Q: What does AM05 give for Rh2Ga2Ge [P-3m1]?
A: The atomic volume is 15.3 Å3/atom.

Task: estimate the DFT-PBEsol result for Mn₃ZnO₄ [P4̄3m, cubic] (remark: not the ground state).
Answer: atomic volume 12.8 Å3/atom

Q: What does DFT-PBEsol give for SrMgS₂O₈ [R3̄, rhombohedral] ((0001)-plane biaxial strain: -1.5%)?
A: The atomic volume is 11.5 Å3/atom.

Q: What does DFT-HSE06 give for IrRhHgGa [F4̄3m, cubic]?
A: The atomic volume is 15.3 Å3/atom.

Task: estimate the DFT-PBEsol result for K4H2ClBr [P2/m] (+3% biaxial strain in the (001) plane).
Answer: atomic volume 28.7 Å3/atom

Task: estimate the DFT-PBEsol result for LaRh₂Cu₄ [I4/mmm, tetragonal].
Answer: atomic volume 14.8 Å3/atom

Task: estimate the MACE-MPA-0 (machine-learned potential) result for Sr2ZnO3 [Pnma] (-1% biaxial strain in the (100) plane).
Answer: atomic volume 15.0 Å3/atom

Q: What does MACE-MPA-0 (machine-learned potential) give for YTiGe [P4/nmm, tetragonal]?
A: The atomic volume is 20.9 Å3/atom.
When it is measured, the volume is 20.85 Å³/atom (diffraction).

Task: estimate the DFT-r2SCAN result for Mg2ZnAsClI2 [Pm].
Answer: atomic volume 32.2 Å3/atom

Q: What does r2SCAN+SOC give for AgSn₂ [I4/mcm, tetragonal]?
A: The atomic volume is 23.7 Å3/atom.

Task: estimate the WC result for Cu₇Si [Fm3̄m, cubic].
Answer: atomic volume 11.6 Å3/atom

Task: estimate the MACE-MPA-0 (machine-learned potential) result for TaNiGa [P6̄m2, hexagonal].
Answer: atomic volume 14.3 Å3/atom

Task: estimate the MS-PBEl result for HfTiMnNi [P4mm, tetragonal].
Answer: atomic volume 14.3 Å3/atom

Q: What does r2SCAN+D3(BJ) give for BaMgAgGe₂ [I4̄m2, tetragonal]?
A: The atomic volume is 23.1 Å3/atom.

Q: What does r2SCAN+rVV10 give for Sn₃PtS₆Se₂ [P3m1, trigonal]?
A: The atomic volume is 22.9 Å3/atom.

Task: estimate the DFT-HSE06 result for SnSi₂Ge₂ [Cm, monoclinic] (pressure: 1 GPa).
Answer: atomic volume 23.5 Å3/atom

Task: estimate the DFT (LDA) result for RbAuSe₂O₈ [P1̄, triclinic].
Answer: atomic volume 14.9 Å3/atom
Experimentally, RbAuSe2O8 (C2/m) has a volume of 15.55 Å³/atom (diffraction).

Task: estimate the DFT-r2SCAN result for In₂Al₃GaAs₄P₂ [Cm, monoclinic].
Answer: atomic volume 23.8 Å3/atom

Task: estimate the PET-MAD-S 1.6 (machine-learned potential) result for GaAl₃Sb₄ [Pmm2, orthorhombic].
Answer: atomic volume 29.4 Å3/atom

Task: estimate the DFT-r2SCAN result for LiBaIrH₆ [F4̄3m, cubic].
Answer: atomic volume 12.6 Å3/atom

Q: What does DFT-HSE06 give for CuZn₂WAs₄ [I4̄2m, tetragonal]?
A: The atomic volume is 22.6 Å3/atom.

Q: What does MACE-MPA-0 (machine-learned potential) give for Co₂Pt₈ZnCd [I4/mmm, tetragonal] (pressure: 10 GPa)?
A: The atomic volume is 14.4 Å3/atom.

Q: What does DFT-PBEsol give for FePt2Pd [P4/mmm] (remark: not the ground state)?
A: The atomic volume is 14.1 Å3/atom.

Task: estimate the MACE-MPA-0 (machine-learned potential) result for YLu₃S₈ [P1, triclinic].
Answer: atomic volume 22.2 Å3/atom